Calculated properties

formula  space group  case  theory  remark  formation energy [eV per atom]  expt.
HfTiO4  P21212  -  DFT (PBE)  doubtful: it includes the strain energy of another functional's geometry  -3.27  HfTiO4 (orthorhombic alpha-PbO2 type, disordered, Pbcn): formation enthalpy = -2034 kJ/mol (powder, 298 K, oxide-melt solution calorimetry with tabulated oxide enthalpies)
VMoGe4  P21/m  -  PW91  doubtful: it includes the strain energy of another functional's geometry  -0.13  -
NiNb2S5  Cmcm  sheet, 1 layer  DFT (PBEsol)  doubtful: it includes the strain energy of another functional's geometry  -1.03  -
Nb3Ir  Pm-3n  -  PW91  -  -0.41  -
zirconium ruthenium vanadium silicide (Zr3Ru3VSi2)  P-62m, No. 189  -  vdW-DF-C09  doubtful: it includes the strain energy of another functional's geometry  -0.74  -
ordered WS1.5Se0.5  Cm, No. 8  -  PET-OMat-S+D3(BJ) (machine-learned potential)  -  -0.85  -
tantalum tungsten molybdenum nitride (TaW2Mo2N5)  P-6m2, No. 187  -  PET-OMat-S (machine-learned potential)  -  -0.47  -
niobium rhenium germanide (NbReGe4)  C2/m, No. 12  -  MACE-MPA-0 (machine-learned potential)  -  -0.10  -
Pb5S3SeTe  R3m, No. 160  -  MACE-MPA-0 (machine-learned potential)  -  -0.52  -
MoWS3Te  Pmn2_1, No. 31  -  PBE+D3(BJ)  -  -0.75  -
GaAl3B2N6  Cm  -  vdW-DF-cx  doubtful: it includes the strain energy of another functional's geometry  -1.11  -
pyrite-type PtSb2  Pa-3  -  SevenNet-l3i5 (machine-learned potential)  -  -0.49  formation enthalpy = -159.6 kJ/mol, or -0.5514 eV/atom (powder, high-temperature direct synthesis calorimetry)
Ga3Al2AsSb4  Imm2  -  DFT (PBEsol)  -  -0.14  -
bismuth telluride (Bi2Te3)  R-3m, No. 166  freestanding sheet, number of layers: 1  SevenNet-0+D3(BJ) (machine-learned potential)  -  -0.17  -
GaInSc2Y4N8  Cm, No. 8  -  DFT (PBE)  doubtful: it includes the strain energy of another functional's geometry  -1.22  -
VIr3  I4/mmm  -  PET-MAD-S 1.6 (machine-learned potential)  -  -0.43  -
vanadium boride (V3B2)  P4/mbm, No. 127  -  PET-OMAD-S (machine-learned potential)  -  -0.77  formation enthalpy = -303.76 kJ/mol (298 K)
tetragonal ZrO2  -  -  DFT-LDA  doubtful: it includes the strain energy of another functional's geometry  -3.87  ZrO2 (phase not stated): formation enthalpy = -1090 kJ/mol (298 K)
In3GaAl2As6  Pm  -  revPBE+D3(BJ)  doubtful: it includes the strain energy of another functional's geometry  -0.22  -
ruthenium iridium oxide (Ru3IrO8)  P2/m, No. 10  -  DFT-LDA  doubtful: it includes the strain energy of another functional's geometry  -1.35  -
SnSi5Ge3C3  Pm, No. 6  -  DFT (PBEsol)  -  0.27  -
ZrHfSnBaO6  Fmm2, No. 42  -  r2SCAN meta-GGA  doubtful: it includes the strain energy of another functional's geometry  -3.18  -
ZrSnTe4  P2/m  sheet, 1 layer  DFT (PBE)  doubtful: it includes the strain energy of another functional's geometry  -0.45  -
In2Cd3GeO8  Cm, No. 8  -  r2SCAN meta-GGA  doubtful: it includes the strain energy of another functional's geometry  -1.54  -